DFT results

In experiments on Al1.5Ga0.5O3 (alloy, R-3c), the band gap is 7.88 eV (film, XPS energy-loss onset). We ran PBE0 on rhombohedral ordered Al₁.₅Ga₀.₅O₃ in No. 146 and found that its theoretical band gap is 7.13 eV.